crystal; space group; system; method; remark; result; expt.
CuGaSeS; #9; -; B3LYP; doubtful: it includes the strain energy of another functional's geometry; mixing enthalpy with respect to I-42d CuGaSe2 and I-42d CuGaS2 6.617 meV atom⁻¹; -
WMoRh2; #65; -; DFT (PBEsol); -; "DOS within ~0.2 eV of EF 0.545 states/eV per atom; shear modulus (VRH average) 168.0 GPa; Young's modulus (Voigt–Reuss–Hill average) 427.0 GPa; Drude ħω_p (rms average over x, y and z) 7.216 eV; product of resistivity and electron mean free path, averaged over directions 7.416 10⁻¹⁶ Ω m²; Poisson's ratio (Hill) 0.270"; -
NbC; #63; -; DFT (PBEsol); -; V/N 12 Å³ per atom; NbC (Fm-3m): volume = 11.16 Å³/atom (diffraction)
ZrRuFeGe; #216; -; DFT (PBEsol); -; formation enthalpy -0.5 eV/atom; -
TaMo3Au2; Amm2; -; HSE06 hybrid DFT; -; formation enthalpy 0.1 eV/atom; -
ThCr2Si2-type GdIr2Si2; -; -2% biaxial strain parallel to (001); MGGAC; -; magnetic moment 0.0 μ_B/atom; -
MgZn2Hg3Se4Te2; #8; -; SevenNet-l3i5 (machine-learned potential); -; B0 41 GPa; -
ZrNbTiN3; #182; -; r2SCAN meta-GGA; -; DOS within ~0.4 eV of EF 0.536 states/eV per atom; -
Ba2SrZrAl2O9; #164; -; DFT (PBEsol); -; calculated VBM–CBM gap 0.0 eV; -
Zr2TiAu; P4/mmm; -; DFT (PBEsol); -; V/N 19 Å³ per atom; -
CsRb3Na2P2; P3m1; -; DFT (PBEsol); -; "S-wave velocity of the polycrystalline material 1.663 km/s; Debye temperature from elastic constants 169.6 K"; -
AgPt; #123; periodic 1/1 multilayer; DFT (PBEsol); -; "DOS within ~0.4 eV of EF 0.838 states/eV per atom; Drude ħω_p (rms average over x, y and z) 6.904 eV; Drude plasma frequency for light polarized in the basal plane 7.618 eV; Drude plasma energy ħω_p along the c axis 5.189 eV; product of resistivity and electron mean free path, averaged over directions 8.256 10⁻¹⁶ Ω m²; basal-plane ρλ 6.756 10⁻¹⁶ Ω m²"; -
L12 VIr3; -; under uniaxial strain of -1.5% in the [001] direction; DFT (PBEsol); -; V/N 14 Å³ per atom; unstrained VIr3 (Pm-3m): volume = 13.83 Å³/atom (diffraction)
YNi4Si; Cmmm; -; HSE06 hybrid DFT; -; lowest Γ-point phonon frequency excluding acoustic modes (imaginary reported as negative) 102.4 cm-1; -
HfZrCr2Mo2; #44; -; HSE03; -; "S-wave velocity of the polycrystalline material 2.568 km/s; Debye temperature from elastic constants 339.4 K"; -
MgIn2Te4; I4/m; -; HSE06 hybrid DFT; -; V/N 36 Å³ per atom; -